GGA-PBEsol gives GaAlP2 in P-4m2, #115 a mean atomic volume of 20.3 Å³/atom.
Experimentally, unstrained Cd2Ta2O7 (Fd-3m) has a volume of 12.71 Å³/atom (diffraction). CHGNet 0.3.0 (machine-learned potential) gives cadmium pyrotantalate in Fd-3m, #227 (under biaxial strain of +3% in the (001) plane) a mean atomic volume of 13.6 Å³/atom.
GGA-PBEsol gives In3AlSb4 in Pmm2, #25 (under biaxial strain of +1.5% in the (100) plane) a mean atomic volume of 33.5 Å³/atom.
PBE+D3(BJ) gives CrVS4 in P2/m a lattice constant a of 5.419 angstrom, a b lattice parameter of 3.198 angstrom, a c lattice constant of 5.580 angstrom, a ρ_calc of 3.970 g cm⁻³, an average nearest-neighbor distance of 2.318 angstrom and a β (conventional cell) of 90.24 degrees.
GGA-PBEsol predicts that a sheet of Bi2Te3 has an E_vac − E_VBM of 5.25 eV.
MACE-MPA-0 (machine-learned potential) predicts that α-caesium tin iodide in Pm-3m, #221 (-1.2% [111] uniaxial strain) has an E(ε) − E(0) of 0.270 meV atom⁻¹ and a uniaxial stress (tension positive) of -0.145 GPa.
PET-OMat-S (machine-learned potential) predicts that NiCu4Zn5 in P4/mmm, #123 has an elastic constant C44 of 78.23 GPa.
PBEsol0 gives ZrHfO4 in P-4m2, #115 (in the ZrTiO4 lattice) a calculated direct gap Eg,dir of 6.927 eV.
GGA-PBE predicts that Pb2P2S7 in C2, #5 (+0.5% [001] uniaxial strain) (remark: doubtful: it relaxed to a cell whose proportions differ from the given one's by over 8%) has a directional harmonic mean hole mass ⟨1/mh*⟩⁻¹ of 0.994 m_e, an E(ε) − E(0) of 0.073 meV atom⁻¹ and a uniaxial stress (tension positive) of 0.143 GPa.
r²SCAN predicts that Sr2RuSnO6 in P4/mmm has a near-Fermi-level density of states (DOS, window half-width ≈ 0.2 eV) of 0.192 states/eV per atom, a spin polarization P close to the Fermi level of -91.85 % and a maximum spin magnetic moment on a single atom of 1.460 μ_B.
GGA-PBEsol gives TaNb2CP2 in Cm, #8 (remark: doubtful: it includes the strain energy of another functional's geometry) a ΔEf of -0.65 eV per atom.
PET-OMAD-S (machine-learned potential) gives Mg4SnSeTe4 in R3m, #160 a lowest zone-center optical phonon frequency (negative if imaginary) of 43.54 cm-1.
EAM (force field) gives W2CoPt in Pmm2, #25 (at p = 4 GPa) a mean atomic volume of 15.1 Å³/atom.
GGA-PBE predicts that Hf3Fe5B2 in P4/mbm, #127 has a lattice constant a of 8.963 angstrom and a c lattice constant of 3.032 angstrom.
Experimentally, TiO2 (P42/mnm) has a formation enthalpy of -943.9 kJ/mol (298 K, CODATA review of thermochemical data). r²SCAN gives baddeleyite-type titanium(IV) oxide in P2_1/c, #14 (remark: doubtful: it includes the strain energy of another functional's geometry) a ΔEf of -3.33 eV per atom.
Stillinger-Weber (force field) predicts that Cd4SSeTe2 in R3m, #160 (remark: without LO-TO splitting) has a highest-frequency Γ mode without LO–TO splitting of 343 cm-1.
GGA-PBE predicts that CsYCdSe3 in Cmcm, #63 (under biaxial strain of -1% in the (010) plane) has a largest Cd–ligand distance in the first coordination shell of 2.697 angstrom and a (010) out-of-plane strain of 0.609 %.
GGA-PBEsol predicts that MgScGaO4 in R3m, #160 (-0.5% [0001] uniaxial strain) has an average Poisson strain of 0.150 %.
SevenNet-0 (machine-learned potential) gives GaB4P4As in R3m, #160 a lowest zone-center optical phonon frequency (negative if imaginary) of 68.49 cm-1.
GGA-PBEsol predicts that Sr2HfZrO6 in P4/mmm, #123 has a calculated direct gap Eg,dir of 3.680 eV.
GGA-PBE predicts that CaAu2ZrSe4 in I-4m2, #119 has a mean atomic volume of 24.9 Å³/atom.
rigid-ion Morse (force field) predicts that Ba2TiSnO6 in Fm-3m, #225 (at p = 8 GPa) has a lowest zone-center optical phonon frequency (negative if imaginary) of 133.7 cm-1.
optB86b-vdW predicts that Sn2Ge3Si3 in P3m1, #156 (remark: doubtful: it includes the strain energy of another functional's geometry) has a ΔEf of 0.11 eV per atom.
optB88-vdW gives W3Mo2Si10 in Fmmm, #69 (+3.6% [100]/[001] shear strain) a near-Fermi-level density of states (DOS, window half-width ≈ 0.4 eV) of 0.125 states/eV per atom.